Crystal; Functional; Cell volume per atom [A^3/atom]; observed
spinel CdYb2S4; r²SCAN+D4; 24.3; volume 24.24 Å³/atom (diffraction)